Simulation summary

orthorhombic Mo2S3Te (Imm2), -1.6% uniaxial strain along [100] by PBE+D3(BJ) -> a-axis length 3.177 Å, b 25.71 Å, unit cell dimension c 5.571 Å, ρ 6.066 g/cm3, average nearest-neighbor distance 2.447 Å, minimum distance from S to its nearest neighbors 2.382 Å
monoclinic Ru3CoNi4 (P2/m), +3.38% shear strain between [001] and [010] by PBE -> magnetic moment 0.39 μB per atom
tetragonal WTaC2 (P4/mmm) by PBE -> mean density of states in a window of roughly ±0.2 eV centred on EF 0.409 states/eV per atom, Fermi velocity averaged over the Fermi surface 8.161 10⁵ m/s
trigonal Pb2ZnSeTe2 (P3m1), at 6 GPa by PET-OMat-S (machine-learned potential) -> volume 26.5 A^3/atom
InBCO, 2D form by PBEsol (remark: doubtful) -> ionization potential 7.27 eV
monoclinic YSc7N8 (P2/m), -1.5% biaxial strain in the (001) plane by PBEsol -> E_strain 8.252 meV/atom, average in-plane stress (σxx + σyy)/2 (tensile > 0) -7.502 GPa
Ba3Mg2Hf3Bi10 (Amm2) by AM05 -> computed bandgap energy 0.00 eV
SnHfO4 (Cmmm) by PET-OMat-S (machine-learned potential) -> volume 12.7 A^3/atom
MoFe2Al (I4/mmm), +1.5% biaxial strain in the (001) plane by LDA -> mean density of states in a window of roughly ±0.4 eV centred on EF 0.794 states/eV per atom, maximum spin magnetic moment on a single atom 0.844 μB
cubic silicon nitride by AM05 -> formation energy from the elements -1.07 eV per atom [measured: formation enthalpy -776 kJ/mol (powder, oxide melt drop solution calorimetry)]
orthorhombic CdZn9 (Amm2) by SevenNet-0 (machine-learned potential) (remark: doubtful: it relaxed to a cell whose proportions differ from the given one's by over 8%) -> G_VRH 7.07 GPa, VRH Young's modulus 20.38 GPa, νH 0.441, aggregate compressional wave velocity VP 3.039 km s⁻¹, speed of sound (shear waves, polycrystal) 0.991 km s⁻¹, Debye temperature derived from elastic moduli 132.8 K
MoSnS4, 2D form, on the lattice of VSnS4 by r2SCAN -> mean density of states in a window of roughly ±0.2 eV centred on EF 0.379 states/eV per atom
monoclinic GaAl2PAs2 (Cm) by PET-OMat-S (machine-learned potential) -> volume 22.6 A^3/atom
HfZrO3Te, sheet, +2% uniaxial strain along a shortest lattice vector, other dimensions held by PBEsol -> average nearest-neighbor distance 2.170 Å, thickness t measured between outermost atomic centres 5.640 Å, minimum distance from Zr to its nearest neighbors 2.096 Å, longest Zr–neighbour distance in the first coordination sphere 2.291 Å
B2 CaHg by PBE -> volume 27.4 A^3/atom
orthorhombic ZrSi3C2Ge2 (Cmm2) by PET-OMAD-S (machine-learned potential) (remark: without LO-TO splitting) -> top zone-centre optical mode 765 cm-1
trigonal CsRbCl2 (P-3m1), +1% biaxial strain in the (0001) plane by MACE-MPA-0 (machine-learned potential) -> E_strain 0.481 meV/atom, average in-plane stress (σxx + σyy)/2 (tensile > 0) 0.181 GPa
tetragonal NiAgCu2 (P4mm) by EAM (force field) -> volume 13.3 A^3/atom
orthorhombic cesium lead bromide, +2% uniaxial strain along [100], other dimensions held by r2SCAN -> electron band mass 0.72 m₀
zinc metasilicate ilmenite by PBE+D3(BJ) -> computed bandgap energy 3.72 eV
Sr2HfTiO6 (Pmm2) by r2SCAN -> a-axis length 4.026 Å, b 7.971 Å, unit cell dimension c 4.057 Å, ρ 6.346 g/cm3, average nearest-neighbor distance 2.104 Å
monoclinic InGa6AlN8 (Cm), -1.5% uniaxial strain along [100] by HSE06@PBE -> computed bandgap energy 2.85 eV
monoclinic ScNb3 (P2/m), -1% uniaxial strain along [100] by PBEsol -> longest Nb–neighbour distance in the first coordination sphere 3.558 Å, mean transverse normal strain 0.388 %
alpha-GeTe (R3m), +1.6% biaxial strain in the (0001) plane, other dimensions held by PBEsol -> E_strain 4.826 meV/atom, average in-plane stress (σxx + σyy)/2 (tensile > 0) 1.872 GPa
cubic Fe2RuGa (Fm-3m) by PBEsol -> formation energy from the elements 0.06 eV per atom
tetragonal dihafnium nitride (P42/mnm) by SevenNet-l3i5 (machine-learned potential) (remark: without LO-TO splitting) -> top zone-centre optical mode 463 cm-1
rhombohedral Na2TaNbO6 (R3) by PBEsol -> electron band mass 0.61 m₀
Al3P2As (P3m1), +1.6% biaxial strain in the (0001) plane by GFN1-xTB (tight binding) -> E_strain 4.760 meV/atom, average in-plane stress (σxx + σyy)/2 (tensile > 0) 2.146 GPa
rhombohedral PtPd4 (R-3m), +2% uniaxial strain along [0001] by r2SCAN -> computed bandgap energy 0.00 eV
cubic Ag4FeF7 (F-43m) by r2SCAN -> maximum spin magnetic moment on a single atom 4.240 μB
Ni4Cu3Sn7 (P3m1) by MACE-MPA-0 (machine-learned potential) (remark: without LO-TO splitting) -> top zone-centre optical mode 236 cm-1
cubic CsTlBr3 (Fm-3m), on the lattice of CsTlCl3 by PBE -> average nearest-neighbor distance 3.048 Å, average distance from the Br site to its first coordination shell 2.803 Å